{"compound": "Sc2F3Br3", "space_group": "R3", "system": "sheet, 3 layers", "method": "PBE+D3(BJ)", "remark": "doubtful", "conduction band minimum below the vacuum level [eV]": 3.2}
{"compound": "GaPO4", "space_group": "C2221", "system": "(110) surface, 5.0 Å film", "method": "HSE06@PBE", "conduction band minimum below the vacuum level [eV]": 3.3}
{"compound": "wurtzite-derived MgGeN2(1 0 0)", "system": "11.0 Å film", "method": "AM05", "conduction band minimum below the vacuum level [eV]": 3.2}
{"compound": "quartz (SiO2)", "space_group": "P3221", "system": "(0001) facet, 16.3 Å film", "method": "PBE+D3(BJ)", "conduction band minimum below the vacuum level [eV]": 4.5, "lab value": "SiO2 (phase not stated): electron affinity = 0.9 eV"}
{"compound": "Si4H", "system": "isolated sheet, with Br for the outermost H", "method": "SCAN", "conduction band minimum below the vacuum level [eV]": 4.6}
{"compound": "wurtzite CdO(10-10)", "system": "15.5 Å film", "method": "HSE06", "conduction band minimum below the vacuum level [eV]": 5.1}
{"compound": "SrF2", "system": "(111) surface slab, about 10 Å thick, with H for the outermost F", "method": "GGA-PBEsol", "conduction band minimum below the vacuum level [eV]": 1.2}
{"compound": "WSSe", "space_group": "R3m", "system": "isolated sheet, 2 layers", "method": "MS2", "remark": "doubtful", "conduction band minimum below the vacuum level [eV]": 4.6}
{"compound": "alpha-GeSe", "system": "isolated sheet, 2 layers", "method": "r²SCAN", "conduction band minimum below the vacuum level [eV]": 3.5, "lab value": "GeSe (Pnma): electron affinity = 4.27 eV (ionisation energy less the band gap)"}
{"compound": "BiSb3Se3Te3", "space_group": "Pm", "system": "isolated sheet, 2 layers", "method": "PBE+D3", "remark": "doubtful", "conduction band minimum below the vacuum level [eV]": 4.2}
{"compound": "Na3AsS4(0 0 1)", "space_group": "I-43m", "system": "17.5 Å film", "method": "HSE06@PBE", "conduction band minimum below the vacuum level [eV]": 4.0}
{"compound": "wurtzite SiGe", "space_group": "P63mc", "system": "(10-10) surface, 13.6 Å film, hydrogen-capped", "method": "GGA-PBEsol", "conduction band minimum below the vacuum level [eV]": 3.7}
{"compound": "ZrTiO4(1 0 0)", "space_group": "Pmma", "system": "9.7 Å film", "method": "r2SCAN+D3(BJ)", "conduction band minimum below the vacuum level [eV]": 4.0}
{"compound": "Pb2TiSnO6(0 1 0)", "space_group": "Amm2", "system": "8.0 Å film", "method": "LDA", "conduction band minimum below the vacuum level [eV]": 3.6}
{"compound": "rock salt SnTe(1 1 0)", "space_group": "Fm-3m", "system": "9.1 Å film", "method": "r²SCAN", "conduction band minimum below the vacuum level [eV]": 3.9, "lab value": "SnTe (cubic, Fm-3m): electron affinity = 4.5 eV (298 K)"}
{"compound": "BiInSe3", "space_group": "R3m", "system": "sheet, 1 layer", "method": "HSE06@PBE", "remark": "doubtful", "conduction band minimum below the vacuum level [eV]": 4.7}
{"compound": "AlScO3", "space_group": "P3m1", "system": "sheet, 1 layer", "method": "LDA", "remark": "doubtful", "conduction band minimum below the vacuum level [eV]": 6.9}
{"compound": "PtPdSe2S2", "system": "isolated sheet", "method": "PBE0@PBE", "remark": "doubtful", "conduction band minimum below the vacuum level [eV]": 4.0}
{"compound": "GeSi3(11-20)", "space_group": "R3m", "system": "9.7 Å film, hydrogen-capped", "method": "r²SCAN", "conduction band minimum below the vacuum level [eV]": 3.5}
{"compound": "LuCuS2(11-20)", "space_group": "P3m1", "system": "7.6 Å film", "method": "GGA-PBE", "conduction band minimum below the vacuum level [eV]": 2.8}
{"compound": "InAlO3(11-20)", "space_group": "R3c", "system": "7.8 Å film", "method": "GGA-PBE", "conduction band minimum below the vacuum level [eV]": 4.8}
{"compound": "Al2NP(11-20)", "space_group": "R3m", "system": "3.4 Å film", "method": "PBEsol+D3(BJ)", "conduction band minimum below the vacuum level [eV]": 3.3}
{"compound": "HgZnTe2(11-20)", "space_group": "P3m1", "system": "9.0 Å film", "method": "GGA-PBE", "conduction band minimum below the vacuum level [eV]": 4.1}
{"compound": "Zn3S2Se", "space_group": "R3m", "system": "(11-20) surface, 3.9 Å film", "method": "GGA-PBEsol", "conduction band minimum below the vacuum level [eV]": 3.2}